Simulation summary

formula	symmetry	system	method	remark	result	experiment
CsCuCl3	Pm-3m	-	DFT-PBE	doubtful	longitudinal sound velocity vl (polycrystalline) 3.751 km/s; vt (polycrystal) 2.108 km/s; elastic Debye temperature θD 239.7 K	CsCuCl3 (hexagonal perovskite, high-temperature phase, P63/mmc): transverse speed of sound 440 m/s (434 K, soft c44 mode, long-wavelength limit, just above Jahn-Teller transition, approximate, inelastic neutron scattering)
ordered Al₀.₅In₀.₅	No. 221	-	PET-OMat-S (machine-learned potential)	-	volume 23 Å³/atom	-
InTlClBr	No. 99	[001] axis strained uniaxially by -1%	DFT-PBE	-	lattice parameter along the a axis 3.974 Å; unit-cell edge length c 7.938 Å; mass per unit volume 5.756 g/cc; mean distance to the closest neighbouring atom 3.286 Å; shortest Cl–X distance (X in the first shell) 3.247 Å; distance from chlorine to the furthest atom in its first coordination sphere 3.979 Å	-
ordered InP₀.₅Sb₀.₅	No. 160	-	LAK	-	E_f -0.3 eV/atom	-
awaruite (FeNi₃)	-	-	DFT-PBE	-	volume 11 Å³/atom	volume 11.14 Å³/atom (diffraction)
BaAlSiH	P3m1	-2.4% biaxial strain in the (0001) plane	DFT-PBE	without LO-TO splitting	top zone-centre optical mode 1260 cm^-1	-
nickel	No. 225	-	DFT-r2SCAN	-	total magnetic moment per atom 0.7 Bohr magnetons per atom	saturation moment per atom 0.6 μB (bulk)
In₂GeSiO₇	No. 8	shear strain of +6.75% between the [001] and [010] directions	DFT-PBEsol	-	total energy per atom referenced to zero strain 12.62 meV atom⁻¹; τ_shear 4.804 GPa	-
NiPt₂CoSi₄	No. 6	-	DFT-r2SCAN	-	density of states within about 0.2 eV of the Fermi energy 0.248 states/eV per atom	-
CuPtZr₂	No. 123	-	SevenNet-l3i5 (machine-learned potential)	-	volume 18 Å³/atom	-
Co₃RuSi₄	No. 146	[1-100] axis strained uniaxially by -0.5%	DFT-PBEsol	-	computed band gap 0.0 eV	-
cubic perovskite TaSrO₃	-	-	optB88-vdW	-	density of states within about 0.2 eV of the Fermi energy 0.233 states/eV per atom; shear modulus (VRH average) 89.68 GPa; modulus of elasticity (Hill average) 232.4 GPa; C11 391.4 GPa; C12 88.81 GPa; C44 62.30 GPa	-
CaCN2	R-3m	+1.5% shear strain between [0001] and [1-100]	GLLB-SC	-	me* 0.61 m_0	-
FeV	No. 65	-	DFT-PBE	-	total magnetic moment per atom 0.0 Bohr magnetons per atom	FeV (Pm-3m): net moment 0.41 μB/atom (roughly)
4H-germanium	No. 194	relaxed from P63/mmc	PET-MAD-S 1.6 (machine-learned potential)	-	shear modulus (VRH average) 36.50 GPa; modulus of elasticity (Hill average) 90.95 GPa; C11 112.4 GPa; C12 37.60 GPa; C13 27.17 GPa; C33 128.0 GPa	Ge (Fd-3m): shear modulus 56.4 GPa (isotropic-solid value), Young's modulus 128 GPa
FePt2Ni4	R-3m	-2.4% biaxial strain in the (0001) plane	EAM (force field)	-	volume 12 Å³/atom	-
marcasite FeTe2	Pnnm	-	rev-vdW-DF2	-	total density of states (TDOS) at EF 0.051 states/eV per atom	-
BaPbZr2O6	P4/mmm	-4.5% uniaxial strain along [110]	DFT-PBEsol	-	me* 0.45 m_0	-
SrYPt4C4	F222	-	DFT-PBEsol	-	mean distance to the closest neighbouring atom 2.227 Å; lattice parameter along the a axis 5.085 Å; unit-cell edge length b 9.726 Å; unit-cell edge length c 11.32 Å; mean distance d_avg of the 4 nearest atoms from the Pt site 2.119 Å	-
δ′-niobium mononitride	-	relaxed from the NiAs structure type	SevenNet-l3i5 (machine-learned potential)	-	E_f -0.9 eV/atom	NbN (phase not stated): formation enthalpy -236.4 kJ/mol (298.15 K)
MnMgO₂	No. 12	-	DFT-r2SCAN	-	volume 10 Å³/atom	-
AlTa₃C₂ MAX phase	-	-	DFT-PBE	doubtful: it includes the strain energy of another functional's geometry	E_f -0.6 eV/atom	-
SrK₂H₂Br₂	No. 123	pressurized to 4 GPa	PBE+D3	-	computed band gap 2.7 eV	-
Hf5SnN6	C2/m	+2.4% biaxial strain in the (010) plane, other dimensions held	vdW-DF-cx	-	density of states within about 0.4 eV of the Fermi energy 0.285 states/eV per atom	-
ordered In₀.₆Ga₀.₄P	No. 160	-	DFT-PBEsol	-	E_f -0.3 eV/atom	-
SiCO₄	No. 65	-	PBE+D3(BJ)	-	computed band gap 2.0 eV	-
ordered Ge₀.₆₂₅Sn₀.₃₇₅	No. 156	-2% isotropic strain within the (11-20) plane	DFT-PBE	-	volume 28 Å³/atom	-
Al₈Ni₇Co	No. 47	-	DFT-PBE	-	density of states within about 0.4 eV of the Fermi energy 0.467 states/eV per atom; spin polarization around the Fermi energy -2.54 %; largest local spin magnetic moment μ_spin 0.511 μB	-
Ti₂WNbO₈	No. 71	-	DFT-r2SCAN	doubtful: it includes the strain energy of another functional's geometry	E_f -2.8 eV/atom	-
ordered Ge₀.₇₅Si₀.₂₅	No. 12	-1.6% isotropic strain within the (100) plane	DFT-PBEsol	-	lattice parameter along the a axis 7.939 Å; unit-cell edge length b 7.822 Å; unit-cell edge length c 6.768 Å; mass per unit volume 4.723 g/cc; mean distance to the closest neighbouring atom 2.379 Å; shortest Ge–X distance (X in the first shell) 2.383 Å	-
Al₃Cu	No. 164	-	DFT-PBEsol	-	density of states within about 0.2 eV of the Fermi energy 0.344 states/eV per atom; avg. Fermi velocity vF 10.00 10⁵ m/s; shear modulus (VRH average) 36.94 GPa; modulus of elasticity (Hill average) 98.27 GPa; C11 139.7 GPa; C12 68.87 GPa	-
platinum ditelluride	No. 164	-	rev-vdW-DF2	-	mass per unit volume 9.936 g/cc; mean distance to the closest neighbouring atom 2.721 Å; lattice parameter along the a axis 4.072 Å; unit-cell edge length c 5.242 Å; mean distance d_avg of the 3 nearest atoms from the Te site 2.721 Å	density 9.8 g/cm³ (CdI2 type, single crystal, slightly Pt-deficient, trace S, hydrostatic weighing), a = 4.026, c = 5.223 Å (trigonal 1T, single crystal, single-crystal X-ray diffraction)